1. PdNi3Nb4Ta4 (I4mm, tetragonal): HISS volume 15.7 Å3/atom
2. zincblende HgSe (F-43m, cubic), -3% biaxial strain in the (111) plane: MS1 volume 28.5 Å3/atom [experiment: unstrained HgSe (F-43m): volume = 27.98 Å³/atom (diffraction)]
3. Cd4RbP2As (R-3m, rhombohedral), +1% biaxial strain in the (0001) plane: DFT-r2SCAN volume 26.4 Å3/atom
4. Hf2Mg2GeO8 (C2, monoclinic): r2SCAN+D3(BJ)-ATM volume 11.8 Å3/atom
5. Al4Nb2Sc (I4/mmm, tetragonal): DFT-PBEsol volume 17.5 Å3/atom
6. CrMo3Zr2 (R-3m, rhombohedral): WC volume 17.2 Å3/atom
7. Ag2CuAu3 (C2/m, monoclinic): DFT-r2SCAN volume 16.5 Å3/atom
8. AlWO4 (Cmmm, orthorhombic): DFT-HSE06 volume 9.8 Å3/atom [experiment: AlWO4 (C2/m): volume = 9.78 Å³/atom (diffraction)]
9. VTiSi (P4/nmm, tetragonal), -1% uniaxial strain along [100]: HSEsol volume 13.9 Å3/atom
10. CuAsS (P-3m1, trigonal), -2.4% biaxial strain in the (10-10) plane: PBEsol+D3(BJ) volume 18.0 Å3/atom [experiment: unstrained CuAsS (Pnma): volume = 19.35 Å³/atom (298 K, diffraction)]
11. InB4PSb2As2 (P1, triclinic): PET-OMAD-S (machine-learned potential) volume 16.9 Å3/atom
12. hexagonal close-packed Mg, -3.6% uniaxial strain along [11-20]: DFT-PBEsol volume 22.2 Å3/atom [experiment: unstrained Mg (P63/mmc): volume = 23.24 Å³/atom (diffraction)]
13. In2PbGeI4Br2 (Cm): HISS volume 39.9 Å3/atom
14. Ti2C (P-3m1, trigonal): DFT (LDA) volume 12.6 Å3/atom
15. Ga2PdAgTi2 (P-6m2, hexagonal), at 12 GPa: OFR2 volume 14.3 Å3/atom
16. Cu3AuO2 (P2, monoclinic): DFT-r2SCAN volume 13.9 Å3/atom
17. GaAu2MgCa (F222, orthorhombic): DFT-r2SCAN volume 21.1 Å3/atom
18. Y2B (R-3m, rhombohedral): DFT (LDA) volume 23.2 Å3/atom
19. HfTi4C4 (I4/m, tetragonal): r2SCAN+SOC volume 11.8 Å3/atom
20. CuAgZnIn (F-43m): PET-OMAD-S (machine-learned potential) volume 15.9 Å3/atom
21. FeLaCa2O6 (Fm-3m, cubic): DFT-PBEsol (remark: not the ground state) volume 13.5 Å3/atom
22. BaSrAuO2I (C2/m): DFT-PBEsol volume 25.9 Å3/atom
23. Zr3C2P (P63/mmc, hexagonal): DFT-r2SCAN volume 14.9 Å3/atom
24. PdMgO3 (P6322, hexagonal): r2SCAN+D3(BJ) volume 11.0 Å3/atom